First-principles data

- Bi₂SnPd (Cmmm, #65), in the unit cell of PdSnSb₂: DFT-PBEsol computed band-gap energy 0.00 eV
- AlNaTe₂ (P4̄m2, #115): DFT-PBEsol computed band-gap energy 1.01 eV
- In₂Ba₂O₅ (P4/mmm, #123): TM computed band-gap energy 0.24 eV; vs observed: In2Ba2O5 (Ima2): optical gap = 2.94 eV (at an unstated temperature, by diffuse reflectance spectroscopy, on a polycrystal)
- GaInMg₆Sr (P4mm, #99): DFT-HSE06 computed band-gap energy 0.00 eV
- Cd₄SSe₂Te (P4̄m2, #115): MN12-SX computed band-gap energy 1.29 eV
- Sc₂GeS (I4̄2d, #122): DFT-HSE06 computed band-gap energy 0.77 eV
- CaSr₂BN₃ (P4/mmm, #123): WC computed band-gap energy 0.82 eV
- ZnLa₂Si (Fm3̄m, #225): DFT-HSE06 computed band-gap energy 0.00 eV
- Sn₄NiAu (P4/mmm, #123): DFT-HSE06 computed band-gap energy 0.00 eV
- Mg2La2Ag2SiGe3 (C2): r²SCAN+SOC computed band-gap energy 0.00 eV
- GaAlBaPo₄ (I222, #23): DFT-HSE06 computed band-gap energy 0.98 eV
- GaSc₅N₆ (Pmmm, #47): DFT-HSE06 computed band-gap energy 1.34 eV